Calculated properties

FeSbO4 (space group I41md), spins alternating (001) planes / PBEsol / V/N 11.0 Å3/atom
CClN (space group I4mm), at 6 GPa / r²SCAN+D3(BJ) / V/N 16.8 Å3/atom [experiment: CClN (Pmmn) at ambient pressure: volume = 21.63 Å³/atom (diffraction)]